HSE06 hybrid DFT run on orthorhombic Mg2GaPN4 (Pmn2_1, No. 31) finished: calculated energy gap = 4.05 eV
r2SCAN+rVV10 run on monoclinic HgIn4Te2Se (P2/m, No. 10) finished: calculated energy gap = 0.00 eV
PBE0 run on BaSc2O4 (Cmcm) finished: calculated energy gap = 4.94 eV
r2SCAN meta-GGA run on hexagonal NaHf2Te3 (P-6m2, No. 187) finished: calculated energy gap = 0.00 eV
r2SCAN meta-GGA run on bixbyite-type V2O3 finished: calculated energy gap = 0.00 eV [experiment: V2O3 (monoclinic, antiferromagnetic insulator, C2/c): band gap = 0.75 eV (single crystal, optical conductivity)]
HSE06 hybrid DFT run on orthorhombic CaNdAlO4 (Cmmm, No. 65) (remark: 4f levels left out) finished: calculated energy gap = 4.77 eV
r2SCAN meta-GGA run on monoclinic Y2O3 (C2/m, No. 12) finished: calculated energy gap = 4.59 eV [experiment: Y2O3 (cubic, Ia-3): band gap = 5.6 eV]
HSE06 hybrid DFT run on cubic SrGeO3 finished: calculated energy gap = 2.01 eV [experiment: band gap = 2.7 eV (cubic perovskite)]
HSE06 hybrid DFT run on NiSi3P4 (I-42m) finished: calculated energy gap = 0.91 eV
r2SCAN meta-GGA run on Fe3Pt5Si (P4/mmm) finished: calculated energy gap = 0.00 eV
r2SCAN meta-GGA run on Mg10Hg2B18O39 (Cm) finished: calculated energy gap = 3.69 eV
HSE06 hybrid DFT run on monoclinic Li3In3SiTe4Se4 (Pc, No. 7) finished: calculated energy gap = 2.29 eV